Simulation summary

compound; symmetry; case; method; result; measured
SiSe2; P21/c, #14; -; HISS; "calculated largest gap near E_F 3.673 eV; calculated HOMO-LUMO energy gap ΔE_HL 3.673 eV"; SiSe2 (phase not stated): band gap = 2.4 eV
Cs2Pt3S4; Fmmm; Sb substituting for S, 1 in 16; HISS; "calculated largest gap near E_F 1.770 eV; calculated HOMO-LUMO energy gap ΔE_HL 0.930 eV; total magnetic moment per cell 1 μB; maximum site-projected spin moment 0.160 μB"; -
Zn4Sn3MgO8; Pm, #6; S substituting for O (site 8 of 8), 1 in 16; DFT-r2SCAN; "calculated largest gap near E_F 1.824 eV; calculated HOMO-LUMO energy gap ΔE_HL 1.824 eV"; -
CdIn2O4; I41/amd; -; HISS; "calculated largest gap near E_F 3.584 eV; calculated HOMO-LUMO energy gap ΔE_HL 3.584 eV"; -
GeSi3; Pm; -; DFT-HSE06; "calculated largest gap near E_F 0.789 eV; calculated HOMO-LUMO energy gap ΔE_HL 0.789 eV"; -
delafossite AgInO2; R-3m; Si substituting for Ag, 1 in 7; r2SCAN+rVV10; "calculated largest gap near E_F 0.465 eV; calculated HOMO-LUMO energy gap ΔE_HL 0.000 eV"; undoped AgInO2 (3-layer polytype, R-3m): band gap = 2.05 eV (powder, diffuse reflectance)
Al3Ca3Si2SbO14; P321, #150; Se substituting for O (next to 1 Al and 1 Si), 1 in 42; DFT-HSE06; "calculated largest gap near E_F 4.581 eV; calculated HOMO-LUMO energy gap ΔE_HL 4.581 eV"; -
ZnMg7O8; Cm, #8; neutral Mg vacancy defect (site 6 of 7), 32-atom cell; optB86b-vdW+U; "calculated largest gap near E_F 2.789 eV; calculated HOMO-LUMO energy gap ΔE_HL 0.217 eV"; -
VS2N3Cl2; P-1, #2; P substituting for N (next to 1 S and 1 V), 8.33% P; HSE06+D3(BJ); "calculated largest gap near E_F 1.116 eV; calculated HOMO-LUMO energy gap ΔE_HL 1.116 eV"; -
wolframite-type MoMgO4; -; -; DSH; "calculated largest gap near E_F 5.211 eV; calculated HOMO-LUMO energy gap ΔE_HL 5.211 eV"; MoMgO4 (C2/m): optical gap = 4.97 eV (the energy at which the edge's Urbach tails converge, from 100 to 500 K, by optical absorption, on a single crystal)
Ga3InAs4; Pm, #6; Ge substituting for As (site 3 of 4), 1 in 16; DFT-HSE06; "calculated largest gap near E_F 0.577 eV; calculated HOMO-LUMO energy gap ΔE_HL 0.000 eV"; In0.25Ga0.75As (alloy, F-43m): band gap = 1.18 eV (film, strained on GaAs, optical measurement)
AlLa3BeS7; P63, #173; P substituting for S (site 1 of 3), 1 in 28; DFT-HSE06; "calculated largest gap near E_F 1.776 eV; calculated HOMO-LUMO energy gap ΔE_HL 0.819 eV; total magnetic moment per cell 1 μB; maximum site-projected spin moment 0.311 μB"; -